At the DFT-HSE06 level, CsSbS2 (P2_1/c, No. 14) shows a calculated least direct gap of 2.77 eV. At the HSEsol level, Tm2S3 (thulium(III) sulfide) (Ia-3, No. 206) (remark: 4f levels left out) shows a calculated least direct gap of 3.03 eV. According to G₀W₀@HSE06, tellurobismuthite (bismuth telluride) (using the r2SCAN-rVV10 relaxed structure) has a calculated least direct gap of 0.93 eV. Experiment gives it a smallest direct gap of 0.18 eV. According to HSE06+D3, demicheleite-(Br) (bismuth sulfobromide) (Pnma, No. 62) has a calculated least direct gap of 2.83 eV. Measurements on BiSBr (Pnma) find a smallest direct gap of 1.97 eV (nanostructure, diffuse reflectance). According to DFT-HSE06, LBO (lithium triborate) (Pna2_1, No. 33) has a calculated least direct gap of 8.32 eV. Measurements on it find a band gap of 7.78 eV (298 K, direct). According to revPBE+D3, K3NaSn3Se8 (P4/nbm, No. 125) has a calculated least direct gap of 1.45 eV. At the B3LYP level, CaFeSi2O6 (C2/c, No. 15) shows a calculated least direct gap of 3.84 eV. According to r2SCAN, corrected for spin-orbit coupling, PbCrO4 (P21/c) has a calculated least direct gap of 2.06 eV. In experiments on it, the band gap is 2.3 eV.